At the PET-OMat-S (machine-learned potential) level, In2GaAlN4 [P3m1] (P3m1 order with 20% unlike pairs) shows a V/N of 13.6 Å³ per atom. At the SevenNet-l3i5+D3(BJ) (machine-learned potential) level, wurtzite cadmium telluride [P6_3mc] ((11-20)-plane biaxial strain: +1%) shows a V/N of 35.1 Å³ per atom. As measured, unstrained CdTe (F-43m) has a volume of 34.01 Å³/atom (diffraction). At the DFT (PBE) level, tetragonal La7Mn2Zn [P4/mbm] shows a V/N of 30.2 Å³ per atom. At the MACE-MPA-0 (machine-learned potential) level, cubic lead chloride [Fm-3m] (+1.5% uniaxial strain parallel to [110]) shows a V/N of 29.4 Å³ per atom. When unstrained PbCl2 (Pnma) is measured, the volume is 25.91 Å³/atom (diffraction). At the DFT (PBE) level, tetragonal Al2LuO6Y [I-42m] (at 5 GPa) shows a V/N of 9.9 Å³ per atom. At the MACE-MPA-0+D3(BJ) (machine-learned potential) level, Sn2SSe3 [P-3m1] (-3% biaxial strain in the (0001) plane) shows a V/N of 23.8 Å³ per atom. At the r2SCAN meta-GGA level, LaBO3 [Pnma] shows a V/N of 12.4 Å³ per atom. In experiments on it, the volume is 12.52 Å³/atom (diffraction). At the MS2 level, GeSi5 [P3m1] (+2.25% biaxial strain in the (0001) plane) shows a V/N of 21.3 Å³ per atom. According to PET-OMAD-S (machine-learned potential), trigonal C2SiTa [P3m1] has a V/N of 12.2 Å³ per atom. According to DFT (PBE), MAX-phase GaNV2 has a V/N of 11.8 Å³ per atom. According to vdW-DF2, monoclinic scandium aluminate [Cm] has a V/N of 11.4 Å³ per atom. As measured, ScAlO3 (Pnma) has a volume of 9.30 Å³/atom (diffraction). According to PBE+U, Gd2Fe12Si7 [P-6] has a V/N of 13.0 Å³ per atom.